{"compound": "TlAlPAs", "space_group": "R3m", "method": "r2SCAN", "cell volume per atom [Å^3/atom]": 25.1}
{"compound": "calcium lanthanum selenide (Ca2LaSe3)", "space_group": "Immm", "method": "r2SCAN+SOC", "theoretical Eg [eV]": 0.00}
{"compound": "NiAg3 intermetallic", "space_group": "P4/mmm", "method": "WC+SOC", "electronic density of states near the Fermi level (within about 0.2 eV) [states/eV per atom]": 0.623, "average electron speed at the Fermi level [10⁵ m/s]": 4.501}
{"compound": "PbSe2", "space_group": "I4/mcm", "system": "-1.5% uniaxial strain along [100]", "method": "r2SCAN", "cell volume per atom [Å^3/atom]": 27.2}
{"compound": "Fr2CuAgTiSe4", "space_group": "C222", "method": "HISS+SOC", "theoretical Eg [eV]": 2.47}
{"compound": "Ba5Ca intermetallic", "space_group": "P4/mmm", "method": "rMS-RPBEl", "cell volume per atom [Å^3/atom]": 64.4}
{"compound": "silver iridium sulfide (AgIrS2)", "space_group": "P-3m1", "method": "r2SCAN", "theoretical smallest valence-to-conduction band gap at the same k-point [eV]": 0.933}
{"compound": "Ta4WCr intermetallic", "space_group": "P4/mmm", "method": "PET-OMat-S (machine-learned potential)", "cell volume per atom [Å^3/atom]": 16.8}
{"compound": "W2P3", "space_group": "P-6m2", "method": "HSE06", "ΔEf [eV per atom]": -0.42}
{"compound": "Bi2O2S", "space_group": "Pnnm", "method": "PBEsol", "remark": "doubtful", "total (electronic + ionic) dielectric constant": 211.3}
{"compound": "barium scandium tantalum oxide (Ba2ScTaO6)", "space_group": "Fm-3m", "system": "constrained to the Ba2FeTaO6 lattice", "method": "HSE06", "theoretical smallest valence-to-conduction band gap at the same k-point [eV]": 4.799, "experiment": "unstrained Ba2ScTaO6 (Fm-3m): band gap = 4.66 eV (powder, diffuse reflectance)"}
{"compound": "ZnIn2SiN4", "space_group": "I-42m", "method": "HSE06", "density [g/cm3]": 6.197, "mean NN distance [Å]": 1.897, "a-axis length [Å]": 4.716, "lattice constant c [Å]": 9.136, "average distance from the Si site to its 4 nearest neighbors [Å]": 1.761}